- Cd3Se2Te (Immm): PET-OMAD-S (machine-learned potential) formation energy from the elements -0.39 eV atom⁻¹
- NaLiO (P4/nmm), biaxial ε<sub>∥</sub> = -2.4%, (001) plane: GGA-PBEsol average volume per atom 9.8 Å³/atom
- NbVO<sub>5</sub> (Pm), biaxial ε<sub>∥</sub> = +0.8%, (001) plane: GGA-PBEsol average volume per atom 12.4 Å³/atom
- HfSnO4 (Cmmm), +2% uniaxial strain along [100]: GLLB-SC calculated VBM–CBM gap 4.39 eV
- Y2AlInN4 (I-4m2): HSEsol calculated min. direct gap 2.753 eV
- Si<sub>3</sub>Sb<sub>4</sub> (P31c): GGA-PBEsol B<sub>0</sub> 29 GPa
- CuIn<sub>3</sub>S<sub>3</sub>Te<sub>2</sub> (P-62m): PET-OMAD-S (machine-learned potential) (remark: without LO-TO splitting) ω<sub>max</sub>(Γ) 369 cm^-1
- bismuth antimonate (Cmmm), biaxial ε<sub>∥</sub> = -0.8%, (001) plane: GGA-PBEsol static dielectric constant ε<sub>0</sub> 21.4; vs measured: unstrained BiSbO4 (C2/c): static permittivity 19.3 (powder, microwave dielectric measurement)